Compound & Space group & Case & Method & Volume [Å3/atom] & measured \\
\hline
silver & Fm-3m & - & GFN1-xTB (tight binding) & 18.9 & volume 17.06 Å³/atom (diffraction) \\
Sn4AsF4Cl & Cm & +3% (010) biaxial strain & vdW-DF2 & 26.2 & - \\
Nb2W2As3P5 & Cm & +2% uniaxial strain along [010] & DFT-r2SCAN & 16.4 & - \\
Zn3S2Se & P3m1 & +2.4% (0001) biaxial strain & Stillinger-Weber (force field) & 21.3 & - \\
TaNbC2 & P-6 & +1.5% (0001) biaxial strain & DFT (LDA) & 12.0 & - \\
Zr2Rh4AlSb & R-3m & - & PET-OMAD-S (machine-learned potential) & 16.2 & - \\
Ag3Cu3SnSb & Pmm2 & at p = 16 GPa & PET-OMat-S (machine-learned potential) & 15.2 & - \\
β-cristobalite silica & I-42d & - & non-SCC DFTB (tight binding) & 14.1 & SiO2 (P3221): volume 12.55 Å³/atom (diffraction) \\
Na5MnSbO6 & P-31c & - & PBE+U & 14.5 & - \\
γ-molybdenum monocarbide & - & at p = 12 GPa & DFT (LDA) & 9.7 & - \\
Ga6P5As & P3m1 & -1% (0001) biaxial strain & revPBE & 21.8 & - \\
Ge15Si & P3m1 & -2.4% (0001) biaxial strain & DFT-PBE & 22.8 & - \\
AlB5N6 & Amm2 & - & PBE+D3 & 10.1 & - \\
HfPtS2Se2 & P2/m & - & r2SCAN+D3(BJ)-ATM & 22.6 & - \\
LuNi2Si2 & I4/mmm & -1% (001) biaxial strain & DFT-r2SCAN & 14.1 & - \\
TaRuPtCo & Pmmm & at p = 7.5 GPa & MACE-MPA-0 (machine-learned potential) & 14.0 & - \\